Ga5AlAs6 (space group P3m1) was studied in GGA-PBEsol, where its lattice constant a equals 4.007 Å, its c lattice constant equals 19.60 Å, its mass density equals 5.027 g/cc, its mean NN distance equals 2.451 Å, its shortest As–neighbor distance in the first coordination shell equals 2.448 Å and its first-shell As bond distance (max.) equals 2.459 Å. Within PBE+D3(BJ), W2MoS4Se2 (space group P3m1) (-1% uniaxial strain along [0001]) is found to have a lattice constant a of 3.199 Å, a c lattice constant of 18.23 Å, a mass density of 7.704 g/cc, a mean NN distance of 2.434 Å, a shortest Se–neighbor distance in the first coordination shell of 2.526 Å and a first-shell Se bond distance (max.) of 2.528 Å. Within PBE+D3(BJ), Mo3 Re1 S4 Se4 (space group P3m1) (under biaxial strain of -0.75% in the (0001) plane) is found to have a lattice constant a of 3.205 Å, a c lattice constant of 24.62 Å, a mass density of 6.961 g/cc, a mean NN distance of 2.447 Å, a shortest Se–neighbor distance in the first coordination shell of 2.513 Å and a first-shell Se bond distance (max.) of 2.521 Å. Ca1 O3 Os1 (space group I4/mcm) (+1.5% strain applied along the [110] axis) was studied in GGA-PBE, where its lattice constant a equals 5.643 Å, its c lattice constant equals 7.624 Å, its mass density equals 7.616 g/cc, its mean NN distance equals 2.068 Å, its shortest Ca–neighbor distance in the first coordination shell equals 2.377 Å and its first-shell Ca bond distance (max.) equals 2.377 Å. TaNb3N4 (space group Imm2) (+1.2% biaxial strain in the (001) plane) was studied in GGA-PBEsol, where its lattice constant a equals 2.990 Å, its b lattice parameter equals 11.17 Å, its c lattice constant equals 5.081 Å, its mass density equals 10.09 g/cc, its mean NN distance equals 2.194 Å and its shortest Nb–neighbor distance in the first coordination shell equals 2.198 Å. S1 Se2 Te1 Zn4 (space group Pm) (under biaxial strain of -0.75% in the (010) plane) was studied in GGA-PBEsol, where its lattice constant a equals 6.886 Å, its b lattice parameter equals 4.038 Å, its c lattice constant equals 6.890 Å, its mass density equals 5.319 g/cc, its mean NN distance equals 2.399 Å and its shortest S–neighbor distance in the first coordination shell equals 2.317 Å. Within GGA-PBE, Ag1 F2 Li1 (space group R-3m) is found to have a lattice constant a of 3.043 Å, a c lattice constant of 18.89 Å, a mass density of 5.024 g/cc, a mean NN distance of 2.063 Å, a shortest F–neighbor distance in the first coordination shell of 2.057 Å and a first-shell F bond distance (max.) of 2.079 Å. Within GGA-PBEsol, Cs2 P2 Si1 (space group Ibam) is found to have a lattice constant a of 7.382 Å, a b lattice parameter of 14.07 Å, a c lattice constant of 6.143 Å, a mass density of 3.704 g/cc, a mean NN distance of 2.745 Å and a shortest Si–neighbor distance in the first coordination shell of 2.280 Å. In the lab, Cs2 P2 Si1 (Ibam) shows a = 7.462, b = 14.127, c = 6.196 Å (diffraction, on the paper's own axes). Ba3 Mo2 O7 (space group I4/mmm) (under biaxial strain of -3% in the (110) plane) was studied in GGA-PBEsol, where its lattice constant a equals 4.011 Å, its c lattice constant equals 20.61 Å, its mass density equals 7.180 g/cc, its mean NN distance equals 2.142 Å, its shortest Mo–neighbor distance in the first coordination shell equals 1.946 Å and its first-shell Mo bond distance (max.) equals 2.006 Å. Nb1 S4 W1 (space group P-6m2) (under biaxial strain of +0.5% in the (0001) plane) was studied in PBE+D3(BJ), where its lattice constant a equals 3.243 Å, its c lattice constant equals 11.99 Å, its mass density equals 6.156 g/cc, its mean NN distance equals 2.439 Å, its shortest W–neighbor distance in the first coordination shell equals 2.425 Å and its first-shell W bond distance (max.) equals 2.425 Å. Within GGA-PBEsol, Rb2AgPO4 (space group P21/m) (at 6 GPa) is found to have a lattice constant a of 5.555 Å, a b lattice parameter of 5.530 Å, a c lattice constant of 7.700 Å, a mass density of 5.251 g/cc, a mean NN distance of 1.921 Å and a shortest P–neighbor distance in the first coordination shell of 1.540 Å. Within GGA-PBE, As1 I1 Ni1 Pt1 (space group P3m1) (under an applied pressure of 2 GPa) is found to have a lattice constant a of 3.801 Å, a c lattice constant of 6.255 Å, a mass density of 9.667 g/cc, a mean NN distance of 2.568 Å, a shortest I–neighbor distance in the first coordination shell of 2.699 Å and a first-shell I bond distance (max.) of 2.699 Å. Eu1 N2 Sn1 (space group P3m1) was studied in GGA-PBE, where its lattice constant a equals 3.752 Å, its c lattice constant equals 6.030 Å, its mass density equals 6.747 g/cc and its mean NN distance equals 2.171 Å. Within GGA-PBE, C4 Cr11 Tm3 (space group Cmmm) is found to have a lattice constant a of 5.212 Å, a b lattice parameter of 8.776 Å and a c lattice constant of 9.774 Å. Within r²SCAN, molybdenum diboride (space group P6_3/mmc) (+1.5% strain applied along the [1-100] axis) is found to have a lattice constant a of 3.047 Å, a c lattice constant of 13.90 Å, a mass density of 7.048 g/cc, a mean NN distance of 1.941 Å, a shortest Mo–neighbor distance in the first coordination shell of 2.217 Å and a first-shell Mo bond distance (max.) of 2.370 Å. As measured, unstrained MoB2 (AlB2 type, P6/mmm) has a density of 7.78 g/cm³ (X-ray density). sinoite (disilicon dinitride oxide) (+1% strain applied along the [001] axis) was studied in GGA-PBEsol, where its lattice constant a equals 8.918 Å, its b lattice parameter equals 5.516 Å, its c lattice constant equals 4.916 Å, its mass density equals 2.751 g/cc, its mean NN distance equals 1.672 Å and its shortest O–neighbor distance in the first coordination shell equals 1.633 Å. Measurements on Si2N2O (Cmc21) find a = 8.872, b = 5.492, c = 4.849 Å (diffraction, on the paper's own axes). Measurements on unstrained Si2N2O (sinoite, Cmc21) find a density of 2.84 g/cm³ (calculated density).